Simulation summary

Within mBEEF, AlB2-type scandium diboride is found to have a volume of 10.0 Å³ per atom. When it is measured, the volume is 10.08 Å³/atom (diffraction).

Mg3In2O6 [R3m] was studied in SevenNet-l3i5 (machine-learned potential), where its volume equals 13.2 Å³ per atom.

Ru2O3 [Immm] was studied in PBEsol, where its volume equals 10.9 Å³ per atom.

Within r²SCAN+SOC, Ta<sub>3</sub>MoGa<sub>2</sub>C<sub>2</sub> [P3m1, #156] is found to have a volume of 13.9 Å³ per atom.

Within PBEsol+D3(BJ), ZnAsS3 [C2/m] (+0.5% biaxial strain in the (001) plane) is found to have a volume of 19.3 Å³ per atom.

Within r²SCAN, CuGa2AsTe2 [I-4m2] is found to have a volume of 25.7 Å³ per atom.

Ga<sub>3</sub>PO<sub>7</sub> [R3m, #160] was studied in LDA, where its volume equals 10.9 Å³ per atom. In the lab, it shows a volume of 10.98 Å³/atom (293 K, diffraction).

Within WC, cubic double perovskite Ba<sub>2</sub>ScTaO<sub>6</sub> is found to have a volume of 13.8 Å³ per atom.

RuAl (ruthenium aluminide) [Pmmn, #59] was studied in AM05, where its volume equals 13.7 Å³ per atom. In experiments on RuAl (Pm-3m), the volume is 13.39 Å³/atom (diffraction).

Within HISS, YPt<sub>2</sub>Zn [P4/mmm, #123] is found to have a volume of 17.4 Å³ per atom.

RbNaZn<sub>2</sub>P<sub>2</sub> [P-3m1, #164] was studied in PBEsol, where its volume equals 22.5 Å³ per atom.

Within r²SCAN, W<sub>2</sub>Ru<sub>3</sub>Al<sub>3</sub> [Amm2, #38] is found to have a volume of 14.4 Å³ per atom.

TiGaB [P-6m2] was studied in OFR2, where its volume equals 12.1 Å³ per atom.

Al<sub>4</sub>PAs<sub>3</sub> [P-4m2, #115] was studied in LDA, where its volume equals 21.6 Å³ per atom.

Ti<sub>2</sub>MoS<sub>5</sub>Se [P3m1, #156] was studied in rVV10, where its volume equals 19.5 Å³ per atom.

Cd<sub>2</sub>In<sub>3</sub>GaO<sub>8</sub> [R-3m, #166] was studied in r²SCAN, where its volume equals 13.2 Å³ per atom.

Rb<sub>2</sub>PdBr<sub>4</sub> (rubidium tetrabromopalladate) [I4/mmm, #139] was studied in r²SCAN, where its volume equals 37.8 Å³ per atom.

LiCuAl<sub>2</sub>SeTe<sub>3</sub> [P1, #1] was studied in r²SCAN, where its volume equals 26.9 Å³ per atom.

HfZrO [P3m1, #156] was studied in HSE06, where its volume equals 15.6 Å³ per atom.

Ga<sub>7</sub>P<sub>2</sub>As<sub>5</sub> [R3m, #160] was studied in PBEsol, where its volume equals 21.9 Å³ per atom.

Within HSE06, CuAl2-type Ta2Ni [I4/mcm] (+1.5% biaxial strain in the (001) plane) is found to have a volume of 15.8 Å³ per atom. In the lab, unstrained Ta2Ni (I4/mcm) shows a volume of 15.69 Å³/atom (diffraction).

AgCd<sub>2</sub>AlTe<sub>4</sub> [I-42m, #121] ((001) plane strained biaxially by +1.5%) was studied in r²SCAN+D3(BJ)-ATM, where its volume equals 32.7 Å³ per atom.

GeP<sub>2</sub> (germanium diphosphide) [Pa-3, #205] was studied in PET-OMat-S (machine-learned potential), where its volume equals 18.4 Å³ per atom.

Within HISS, FeSi<sub>2</sub> (iron disilicide) [P4/mmm, #123] is found to have a volume of 11.8 Å³ per atom. When it is measured, the volume is 12.88 Å³/atom (diffraction).

Within N12, Y<sub>2</sub>CoGe<sub>3</sub> [Cm, #8] is found to have a volume of 18.2 Å³ per atom.

Within r²SCAN+D3(BJ)-ATM, YGaCu<sub>2</sub>Te<sub>4</sub> [P2/m, #10] is found to have a volume of 26.8 Å³ per atom.

NaLiTe [P4/nmm, #129] was studied in PBEsol, where its volume equals 24.5 Å³ per atom. Measurements on NaLiTe (Pnma) find a volume of 25.07 Å³/atom (diffraction).

GaAlSe<sub>2</sub> [P-6m2, #187] was studied in PET-OMAD-S+D3(BJ) (machine-learned potential), where its volume equals 23.1 Å³ per atom.

SiGe<sub>3</sub> [Imm2, #44] was studied in PBEsol, where its volume equals 22.0 Å³ per atom.

Cd<sub>5</sub>STe<sub>4</sub> [I-4m2, #119] was studied in LAK, where its volume equals 35.0 Å³ per atom.

SrSiP<sub>2</sub> [I-42d, #122] was studied in HISS, where its volume equals 22.8 Å³ per atom.

TiSe (titanium monoselenide) [P6<sub>3</sub>/mmc, #194] was studied in r²SCAN, where its volume equals 17.2 Å³ per atom. Measurements on it find a volume of 17.06 Å³/atom (diffraction).